At the MACE-MPA-0 (machine-learned potential) level, rhombohedral ordered Sc0.4In0.2Al0.4N (R-3m) (-1% uniaxial strain along [0001]) (remark: without LO-TO splitting) shows an ω_max(Γ) of 662 cm⁻¹.
According to PBEsol, SiHfO4 (P4/nbm) has a static εr of 16.3. Experiment gives SiHfO4 (I41/amd) a static permittivity of 9.71 (powder, LCR meter at 1 MHz).
At the PET-OMat-S (machine-learned potential) level, rhombohedral ordered Ga0.75Al0.25Sb (R3m) (-1% uniaxial strain along [0001]) shows a strain energy per atom of 0.847 meV atom⁻¹ and a uniaxial stress σ (positive in tension) of -0.891 GPa.
At the vdW-DF-C09 level, Ga2InSbAs2 (P3m1) shows a mean atomic volume of 27.3 Å^3/atom.
According to LDA, Ca2HfZrO6 (P4/mmm) (on the lattice of Sr2HfZrO6) has an electron effective mass of 0.50 m0.
According to PET-MAD-S 1.6 (machine-learned potential), orthorhombic ordered Cd0.2Hg0.2Mg0.6Se (Imm2) has a G_VRH of 16.41 GPa, a Hill-averaged Young's modulus of 44.12 GPa, a Voigt-Reuss-Hill Poisson ratio ν_VRH of 0.344, a vL (polycrystal) of 3.827 km/s, an aggregate shear-wave velocity VS of 1.865 km/s and a ΘD (elastic) of 206.7 K.
At the PBEsol level, tetragonal TaRuCo2 (P4/mmm) shows a DOS near EF (about ±0.2 eV) of 1.052 states/eV per atom and an average Fermi velocity of 3.162 10⁵ m/s.
According to PET-MAD-S 1.6+D3(BJ) (machine-learned potential), trigonal BaCa2F6 (P-3m1) (P-3m1 order with 33% unlike pairs) has a mean atomic volume of 15.4 Å^3/atom.
According to PBE, hexagonal ordered CdCl1.5Br0.5 (P-6m2) has a computed bandgap energy of 0.96 eV.
According to MEAM (force field), orthorhombic CoCu (Pmm2) (+0.75% biaxial strain in the (001) plane) has a mean atomic volume of 11.7 Å^3/atom.
At the PBEsol level, titanium(IV) oxide-II shows a static εr of 65.9. When TiO2 (rutile, P42/mnm) is measured, the static permittivity is 173 (single crystal, along the principal crystal axis).
At the PBE level, an atomically thin sheet of NbMoS4 shows an ionization energy of 5.92 eV.